Simulation summary

With QSGW with the vertex, we obtain for gamma-Sn3N4 a band gap by QSGW with the vertex of 1.99 eV and a least direct gap by QSGW with the vertex of 2.01 eV. In experiments on Sn3N4 (Fd-3m), the band gap is 1.6 eV (γ, spinel, direct, approximate). With QSGW with the vertex, we obtain for CuAu-ordered GaSb0.5As0.5 a band gap by QSGW with the vertex of 0.87 eV and a least direct gap by QSGW with the vertex of 0.87 eV. Experimentally, GaSb0.5As0.5 (alloy, F-43m) has a band gap of 0.81 eV. With QSGW with the vertex, we obtain for Sr2CaTeO6 [P21/c] a band gap by QSGW with the vertex of 7.20 eV and a least direct gap by QSGW with the vertex of 7.31 eV. Measurements on it find a band gap of 3.75 eV (monoclinic double perovskite, ceramic, UV-vis diffuse reflectance). Calculations on ZnIn2SnO6 [R3] with QSGW with the vertex yield a band gap by QSGW with the vertex of 4.14 eV and a least direct gap by QSGW with the vertex of 4.17 eV. With QSGW with the vertex, we obtain for cinnabar-type HgTe a band gap by QSGW with the vertex of 0.95 eV and a least direct gap by QSGW with the vertex of 1.20 eV. Experimentally, HgTe (F-43m) has a band gap of 0.0 eV (300 K). Experimentally, HgTe (zincblende, F-43m) has a band gap of 0.0 eV (298 K, zero-gap, direct). With QSGW with the vertex, we obtain for KMgBi [P4/nmm] a band gap by QSGW with the vertex of 1.32 eV and a least direct gap by QSGW with the vertex of 1.32 eV. In experiments on it, the band gap is 0.02 eV (single crystal, 5.2 K, scanning tunnelling spectroscopy). Calculations on Li2HfN2 [P-3m1] with QSGW with the vertex yield a band gap by QSGW with the vertex of 3.50 eV and a least direct gap by QSGW with the vertex of 4.36 eV. With QSGW with the vertex, we obtain for ordered ZnSe0.2S0.8 [I-4m2] a band gap by QSGW with the vertex of 3.72 eV and a least direct gap by QSGW with the vertex of 3.72 eV. Calculations on orthorhombic Ca2Ge with QSGW with the vertex yield a band gap by QSGW with the vertex of 0.94 eV and a least direct gap by QSGW with the vertex of 0.94 eV. With QSGW with the vertex, we obtain for HgCd5O6 [C2/m] a band gap by QSGW with the vertex of 0.99 eV and a least direct gap by QSGW with the vertex of 1.00 eV. With QSGW with the vertex, we obtain for ZnIn3AsSe4 [P1] a band gap by QSGW with the vertex of 2.04 eV and a least direct gap by QSGW with the vertex of 2.04 eV. Calculations on Zn2GeSe4 [I-42m] with QSGW with the vertex yield a band gap by QSGW with the vertex of 3.14 eV and a least direct gap by QSGW with the vertex of 3.14 eV.